When rhombohedral Ag2Cl6LiP (space group R3, no. 146) (-1% isotropic strain within the (0001) plane) is calculated with rev-vdW-DF2, the calculated lowest direct bandgap is 2.730 eV.

When nitronium nitrate (N2O5) (space group P63/mmc, no. 194) (under 0.5 GPa) is calculated with r2SCAN+D4, the calculated lowest direct bandgap is 1.635 eV.

We ran MS2 on K2NaLaF6 (space group I4/m) and found that its calculated lowest direct bandgap is 6.752 eV.

When monoclinic O2SnZn (space group P21/m, no. 11) (under 10 GPa) is calculated with HSE06@PBE (remark: doubtful), the calculated lowest direct bandgap is 1.576 eV.

When rhombohedral Ba2Ge3H3In3Sr (space group R3, no. 146) (same cell size and shape as Ba2SrIn3Sn3H3) is calculated with HSE12, the calculated lowest direct bandgap is 0.522 eV.

We ran HSE06 on corundum-type In2O3 ([1-100] axis strained uniaxially by -1.5%) and found that its calculated lowest direct bandgap is 2.761 eV, its strain energy per atom is 1.903 meV/atom and its stress along the uniaxial loading direction (positive for tension) is -3.098 GPa. In experiments on unstrained In2O3 (cubic, Ia-3), the band gap is 2.8 eV.

We ran PBEsol on Ba2BiNbO6 (space group C2/m) and found that its calculated lowest direct bandgap is 2.041 eV. When Ba2BiNbO6 (double perovskite, R-3) is measured, the smallest direct gap is 3.24 eV (film, UV-vis transmission and reflection).

When cubic Ag3S4TlZr (space group P-43m, no. 215) (same cell size and shape as Ag3TlTiS4) is calculated with HSE06, the calculated lowest direct bandgap is 3.536 eV, the single-crystal elastic constant C11 is 67.95 GPa, the single-crystal elastic constant C12 is 30.93 GPa and the single-crystal elastic constant C44 is -0.80 GPa.

We ran evGW0@r2SCAN on BiNS2F6 (space group Cmmm) (+1.5% shear strain between [100] and [010]) and found that its calculated lowest direct bandgap is 5.609 eV.

When trigonal CaCu2S2 (space group P-3m1, no. 164) is calculated with HSE12s, the calculated lowest direct bandgap is 2.645 eV and the harmonic mean of the directional hole effective masses is 0.549 m0.

We ran HSE06 on tetragonal BaLi2O2 (space group I41/amd, no. 141) and found that its calculated lowest direct bandgap is 4.224 eV.

When orthorhombic Mo2ReS8V (space group Imm2, no. 44) (+2.4% isotropic strain within the (010) plane) is calculated with r2SCAN+rVV10, the calculated lowest direct bandgap is 0.840 eV.

When rhombohedral Ge2N8SiSn3 (space group R3m, no. 160) (+1% strain along the [1-100] axis, no transverse cell relaxation) is calculated with HSE06, the calculated lowest direct bandgap is 1.933 eV, the harmonic mean of the directional hole effective masses is 0.649 m0, the strain energy per atom is 1.443 meV/atom and the stress along the uniaxial loading direction (positive for tension) is 4.418 GPa.

We ran GFN1-xTB (tight binding) on monoclinic C3Ge3Si4 (space group Cm, no. 8) (remark: doubtful: the gap is so narrow that the bands may be crossed or inverted) and found that its calculated lowest direct bandgap is 0.072 eV.

We ran DD-RSH-CAM on K2PbTa2O7 (space group I4/mmm) and found that its calculated lowest direct bandgap is 5.704 eV.

When monoclinic HgMg4PbSe4Te2 (space group Cm, no. 8) ((010) in-plane biaxial strain of +3%, no out-of-plane cell relaxation) is calculated with HSE06, the calculated lowest direct bandgap is 1.927 eV, the strain energy per atom is 14.00 meV/atom and the average in-plane stress (σxx + σyy)/2 (tensile > 0) is 2.319 GPa.